DFT results

Eu2ZnGe2OS6 (P-421m) was studied in r2SCAN meta-GGA, where its spin moment of europium equals 6.81 Bohr magnetons.
Tl2TeI6 (P21/c) was studied in DFT (PBEsol), where its calculated E_g (direct) equals 1.54 eV. Measurements on it find an optical gap of 1.47 eV (optical).
BiTeI (P3m1) was studied in r²SCAN+D4 (remark: without LO-TO splitting), where its highest-frequency Γ mode without LO–TO splitting equals 152 cm^-1. Measurements on it find a highest zone-centre phonon of 150 cm⁻¹ (trigonal layered ambient-pressure phase, single crystal, polarised Raman spectroscopy).
Within revTPSS, cubic MnV2O4 is found to have a net magnetization of 0.14 μB per atom. Measurements on MnV2O4 (Fd-3m) find a saturation moment per atom of 0.293 μB (spinel).
monoclinic TlGaSe2 (C2/c, no. 15) was studied in HSE06 hybrid DFT, where its volume equals 29.4 Å^3/atom. Measurements on it find a volume of 28.00 Å³/atom (diffraction).
Within optB86b-vdW, CuAlTe2 (I-42d) is found to have a cell length a of 6.058 Å and a cell length c of 12.024 Å. Experimentally, it has a = 5.976, c = 11.8 Å (chalcopyrite, 298 K).
Within vdW-DF3-opt2, Li3NiCoMnO6 (C2, no. 5) is found to have a volume of 8.3 Å^3/atom.
Within optB88-vdW, delta-NbN is found to have an elastic tensor component C33 of 674 GPa, an elastic tensor component C44 of 70.8 GPa and an elastic tensor component C66 of 70.8 GPa. Measurements on it find a C44 of 117 GPa (295 K, neutron scattering).
KNb3O8 (Cmcm, no. 63) was studied in DFT (PBEsol), where its cell length a equals 3.793 Å, its unit-cell edge length b equals 21.298 Å and its cell length c equals 8.927 Å. Measurements on it find a = 3.799, b = 21.16, c = 8.903 Å (diffraction, on the paper's own axes).
PbO (P4/nmm, no. 129) was studied in r²SCANh (remark: of the electrons alone, at long wavelengths), where its real part of the refractive index equals 2.29 and its n_max − n_min equals 0.0725. Measurements on PbO (P4/nmm) find a refractive index of 2.665 (litharge) and a size of the birefringence of 0.13 (litharge, at 671 nm, ordinary minus extraordinary index, Li light).
Within optB88-vdW, cubic BaF2 is found to have an isotropic shear modulus of 24.5 GPa, a polycrystalline Young's modulus E of 64.8 GPa, an effective isotropic Poisson ratio of 0.320, an elastic tensor component C11 of 92.1 GPa, an elastic tensor component C12 of 43.9 GPa and an elastic tensor component C13 of 43.9 GPa. When it is measured, the shear modulus is 25.1 GPa (fluorite), the Young's modulus is 65.6 GPa (295 K, Hill average of single-crystal elastic constants), the Poisson's ratio is 0.31 (cubic, 293 K, polycrystal average from single-crystal data), the C11 is 90.7 GPa (293 K) and the C12 is 41.57 GPa (single crystal, 298 K).
ZnCr2O4 (Fd-3m) (on the r2SCAN+U structure) was studied in TASK, where its calculated E_g (direct) equals 2.51 eV.
TiOBr (Pmmn) was studied in DFT-LDA, where its spin moment of titanium equals 0.00 Bohr magnetons.
Within PBE+D3, ScMn2 Laves phase (remark: in its own antiferromagnetic order) is found to have a net magnetization of 0.00 μB per atom.
Within OFR2, Reuss's bound, as under hydrostatic pressure, rhombohedral Sb (R-3m) is found to have an incompressibility of 47 GPa. Experiment gives it a bulk modulus of 39.8 GPa.
X2-Y2SiO5 (C2/c) was studied in r2SCAN meta-GGA, where its cell length a equals 14.434 Å, its unit-cell edge length b equals 6.736 Å, its cell length c equals 10.424 Å and its angle between the a and c axes equals 122.21 °. Measurements on it find a = 14.406, b = 6.728, c = 10.421 Å (diffraction, on the paper's own axes).
Within r²SCAN+D3, BeAl2O4 (Pnma, no. 62) is found to have a cell length a of 9.372 Å, a unit-cell edge length b of 5.456 Å and a cell length c of 4.410 Å. In the lab, it shows a = 9.415, b = 5.481, c = 4.428 Å (diffraction, on the paper's own axes).
Within LAK, Cs2ZnSn3Se8 (P2_12_12_1, no. 19) is found to have a cell length a of 7.986 Å, a unit-cell edge length b of 13.039 Å and a cell length c of 18.911 Å. In the lab, it shows a = 7.815, b = 12.653, c = 18.375 Å (293 K, diffraction, on the paper's own axes).
Within HSE06 hybrid DFT, Li2Pd3B (P4332) is found to have a volume of 12.9 Å^3/atom. In experiments on it, the volume is 12.83 Å³/atom (diffraction).
Na2O (Fm-3m) was studied in HSE06 hybrid DFT, where its calculated bandgap equals 3.42 eV.
Within PBE+D3, cubic perovskite EuTiO3 is found to have a volume of 11.8 Å^3/atom. When it is measured, the volume is 11.91 Å³/atom (diffraction).
Within optB88-vdW, Ni3V2O8 (Cmce, no. 64) (remark: in its own antiferromagnetic order) is found to have a net magnetization of 0.00 μB per atom.
Within SCAN, NaBrO3 (P213) is found to have a longitudinal sound velocity of 4.32 km/s, a transverse sound speed c_T of 2.48 km/s and a Debye temperature θ_D of 335 K. Measurements on it find a longitudinal speed of sound of 4 km/s (298 K), a transverse speed of sound of 2.235 km/s (cubic, single crystal, 298 K, Hill average of single-crystal constants, adiabatic, ultrasonic pulse) and a Debye temperature of 247 K.
C11b MoSi2 was studied in r²SCAN+rVV10, where its isotropic shear modulus equals 199 GPa, its polycrystalline Young's modulus E equals 460 GPa, its effective isotropic Poisson ratio equals 0.156, its elastic tensor component C11 equals 426 GPa, its elastic tensor component C12 equals 118 GPa and its elastic tensor component C13 equals 95.3 GPa. As measured, it has a shear modulus of 164.8 GPa (tetragonal, sample density 5.991 g/cm3, about 96% dense), a Young's modulus of 407 GPa (ceramic, 5% porosity), a Poisson's ratio of 0.15 (single crystal, ultrasonic pulse echo at room temperature), a C11 of 417 GPa, a C12 of 115 GPa (C11b, single crystal, 0 K values) and a C13 of 83.8 GPa.